First-principles data

Calculations on SrNi3O4 in Cmmm (on the lattice of SrCu3O4) with PBEsol+DMFT yield a calculated bandgap energy of 2.05 eV. As measured, unstrained SrIn2O4 (orthorhombic, Pnma) has a band gap of 3.67 eV (powder, diffuse reflectance). Calculations on SrIn2O4 in Ama2 (+1.5% biaxial strain in the (001) plane) with r²SCAN-L yield a calculated bandgap energy of 1.52 eV.